Computed values

When K2CaC2O6 [R-3m] (+3% uniaxial strain along [1-100]) is calculated with PBEsol (remark: without LO-TO splitting), the ω_max(Γ) is 1415 cm^-1. Measurements on unstrained K2CaC2O6 (R-3m) find a highest zone-centre phonon of 1401 cm⁻¹ (Raman spectroscopy).
When KRbAu2 [Fm-3m, No. 225] (-1.6% biaxial strain in the (001) plane) is calculated with MACE-MPA-0 (machine-learned potential) (remark: without LO-TO splitting), the ω_max(Γ) is 100 cm^-1.
We ran SevenNet-l3i5 (machine-learned potential) on In4AlP5 [R3m, No. 160] (remark: without LO-TO splitting) and found that its ω_max(Γ) is 410 cm^-1.
When Ga2Al2As3Sb [Pm, No. 6] is calculated with GFN1-xTB (tight binding) (remark: without LO-TO splitting), the ω_max(Γ) is 347 cm^-1.
We ran PBE on TiTa [Cmmm, No. 65] (+2.4% uniaxial strain along [100], other dimensions held) (remark: without LO-TO splitting) and found that its ω_max(Γ) is 172 cm^-1.
We ran PBEsol on YB6 [Pm-3m] (remark: without LO-TO splitting) and found that its ω_max(Γ) is 1369 cm^-1.
We ran PET-OMat-S (machine-learned potential) on CuAu-type copper indium diselenide (-1% biaxial strain in the (001) plane) (remark: without LO-TO splitting) and found that its ω_max(Γ) is 201 cm^-1. Experimentally, unstrained CuInSe2 (I-42d) has a highest zone-centre phonon of 212 cm⁻¹ (unpolarised far-infrared reflectivity).
We ran GFN1-xTB (tight binding) on GeSi2 [P3m1, No. 156] (-1.6% biaxial strain in the (11-20) plane) (remark: without LO-TO splitting) and found that its ω_max(Γ) is 456 cm^-1.
When Hg2SeTe [P-4m2, No. 115] is calculated with rev-vdW-DF2 (remark: without LO-TO splitting), the ω_max(Γ) is 142 cm^-1.
When half-Heusler MgPtSb is calculated with LDA (remark: without LO-TO splitting), the ω_max(Γ) is 237 cm^-1.
We ran MACE-MPA-0 (machine-learned potential) on ZnSiO3 [Cm] (remark: doubtful: it relaxed to a cell whose proportions differ from the given one's by over 8%; without LO-TO splitting) and found that its ω_max(Γ) is 934 cm^-1.
We ran r2SCAN on rock salt silver bromide [Fm-3m, No. 225] (remark: without LO-TO splitting) and found that its ω_max(Γ) is 83 cm^-1. In the lab, it shows a highest zone-centre phonon of 85 cm⁻¹ (25 K, far-infrared reflection).
When Tc2Al [I4/mmm, No. 139] (-2.25% uniaxial strain along [001], other dimensions held) is calculated with PBEsol (remark: without LO-TO splitting), the ω_max(Γ) is 364 cm^-1.
We ran MACE-MPA-0 (machine-learned potential) on BaPbGe2O6 [P4/mmm, No. 123] (remark: without LO-TO splitting) and found that its ω_max(Γ) is 530 cm^-1.
When wurtzite copper(I) chloride (-1% uniaxial strain along [1-100]) is calculated with PBE+D3(BJ) (remark: without LO-TO splitting), the ω_max(Γ) is 271 cm^-1. Measurements on unstrained CuCl (F-43m) find a highest zone-centre phonon of 166 cm⁻¹ (4.2 K, inelastic neutron scattering).
We ran MACE-MPA-0 (machine-learned potential) on Fe3Pd [C2/m, No. 12] (remark: without LO-TO splitting) and found that its ω_max(Γ) is 208 cm^-1.